Benchmark for Pr5Ga3 (P4/ncc)

Volume: calculated: r2SCAN meta-GGA 29.01 Å³/atom | expt.: 28.56 Å³/atom (diffraction)